Computed values

We ran rSCAN on Cs2BaMnBr6 (P-3m1) and found that its highest spin magnetic moment among all atomic sites is 4.561 μ_B.
When fct iron platinum (under 3 GPa pressure) is calculated with r2SCAN, the net magnetization is 1.78 Bohr magnetons per atom. When FePt (P4/mmm) at ambient pressure is measured, the net moment is 1.7 μB/atom.
When HfTeSe2S2 (P-1) is calculated with LDA, the formation energy is -0.75 eV/atom.
When LiTiPdTl (F-43m) is calculated with PBE0, the theoretical band gap E_g is 1.35 eV.
We ran PBEsol on TiHfIr2 (P4/mmm) and found that its Debye temperature (elastic) is 307.0 K.
We ran PBEsol+D3(BJ) on C5N4 (R3c) (under 0.5 GPa pressure) and found that its volume per atom is 12.8 A^3/atom.
We ran r2SCAN on NaRbTeI6 (P312) (remark: doubtful: two programs disagree under PBEsol) and found that its lattice parameter c is 7.893 angstrom.
When RhLaTe (F-43m) is calculated with OFR2, the volume per atom is 24.8 A^3/atom.
We ran PBEsol on MgFeNi2C (P4/mmm) (-1.5% uniaxial strain along [100]) (remark: without LO-TO splitting) and found that its top zone-centre optical mode is 658 cm^-1.
When delafossite AgAlO2 (R-3m) (+2.4% biaxial strain in the (10-10) plane) is calculated with r2SCAN, the wavenumber of the lowest-lying optical phonon at the Brillouin zone centre (negative if imaginary) is 98.13 cm^-1, the mean electronic dielectric constant ε_∞ is 5.390 and the polarization-averaged long-wavelength refractive index is 2.322.
We ran PET-OMAD-S+D3(BJ) (machine-learned potential) on ZnTe (zinc telluride) (F-43m) and found that its volume per atom is 27.0 A^3/atom. Experiment gives it a volume of 28.22 Å³/atom (diffraction).
We ran MACE-MPA-0 (machine-learned potential) on GaNiV4C2 (P-6m2) (remark: without LO-TO splitting) and found that its top zone-centre optical mode is 511 cm^-1.
We ran HSE06+D3 on Bi4Sb2Se3 (P-3m1) (at the lattice parameters of Bi4As2Se3) and found that its mean nearest-neighbour distance is 2.917 angstrom and its average distance from the Sb site to its 6 nearest neighbors is 3.080 angstrom.
When PtCaP (P-6m2) is calculated with r2SCAN, the average DOS within approximately ±0.2 eV of the Fermi level is 0.392 states/eV per atom, the average v_F is 6.994 10⁵ m/s, the direction-averaged Drude plasma frequency is 5.478 eV, the in-plane Drude plasma frequency is 6.501 eV, the c-axis unscreened plasma energy is 2.346 eV and the orientationally averaged ρλ figure of merit is 13.49 10⁻¹⁶ Ω m².
When Ba3BeN2S (P4/mmm) is calculated with HISS+SOC, the theoretical band gap E_g is 1.21 eV.
When BiMgCaBr (R-3m) is calculated with rVV10, the theoretical lowest direct band-gap energy E_dir is 1.071 eV.
We ran HSE06 on Ta2SiGe3 (P3m1) (remark: without LO-TO splitting) and found that its top zone-centre optical mode is 407 cm^-1.
When Al4NPAs2 (Pm) (at the lattice parameters of Ga4NPAs2) is calculated with r2SCAN (remark: without LO-TO splitting), the top zone-centre optical mode is 612 cm^-1.
When Ru3Ir (Pmm2) is calculated with MACE-MPA-0 (machine-learned potential), the volume per atom is 14.0 A^3/atom.
We ran r2SCAN on elpasolite Cs2NaYF6 (Fm-3m) and found that its mass density is 4.463 g/cc, its mean nearest-neighbour distance is 2.394 angstrom, its lattice constant a is 9.012 angstrom and its average distance from the F site to its 2 nearest neighbors is 2.253 angstrom. Experimentally, it has a = 9.057 Å (powder X-ray diffraction).
We ran BEEF-vdW on Cd3Ir2 (P-3m1) and found that its K_0 is 103 GPa.
When Sn2ZrBa3O9 (P-3m1) is calculated with PBEsol, the Voigt–Reuss–Hill shear modulus is 95.63 GPa, the VRH-averaged elastic modulus E is 238.3 GPa, the C11 is 281.6 GPa, the C12 is 91.60 GPa and the C13 is 95.53 GPa.
We ran PET-OMat-S (machine-learned potential) on CoPt2Si6 (P-3m1) (remark: without LO-TO splitting) and found that its top zone-centre optical mode is 384 cm^-1.
We ran HSE06 on Pt3Ir6ZrHf2 (C2/m) (biaxially strained by -0.75% in the (001) plane) and found that its volume per atom is 15.2 A^3/atom.
When HfNbCN (R3m) is calculated with TM, the average DOS within approximately ±0.2 eV of the Fermi level is 0.334 states/eV per atom and the average v_F is 6.650 10⁵ m/s.
When MgHgTe2 (P-4m2) (+0.5% biaxial strain in the (001) plane) is calculated with mBJ, the theoretical band gap E_g is 1.33 eV.
We ran PBEsol on Pt5V (Cmmm) and found that its average DOS within approximately ±0.2 eV of the Fermi level is 1.133 states/eV per atom, its DOS spin polarization near E_F is 19.63 %, its Voigt–Reuss–Hill shear modulus is 107.3 GPa, its VRH-averaged elastic modulus E is 285.6 GPa, its highest spin magnetic moment among all atomic sites is 0.598 μ_B and its Poisson's ratio (Voigt–Reuss–Hill average) is 0.330.
When AlAsO4 (Cmcm) is calculated with SCAN0, the theoretical lowest direct band-gap energy E_dir is 6.192 eV.
When Ru2TiWC4 (Pmm2) is calculated with LDA, the average DOS within approximately ±0.2 eV of the Fermi level is 0.283 states/eV per atom.
We ran r2SCAN on ZnPd6Mo (P4/mmm) (remark: without LO-TO splitting) and found that its top zone-centre optical mode is 223 cm^-1.
When SnHfO4 (P-42_1m) is calculated with r2SCAN, the formation energy is -2.79 eV/atom.
We ran BLYP+SOC on MnSr2O2F2 (I4/mmm) (at the lattice parameters of Sr2CuO2F2) and found that its average DOS within approximately ±0.2 eV of the Fermi level is 0.336 states/eV per atom, its highest spin magnetic moment among all atomic sites is 3.013 μ_B and its max. abs. orbital moment on a single atom is 0.034 μ_B.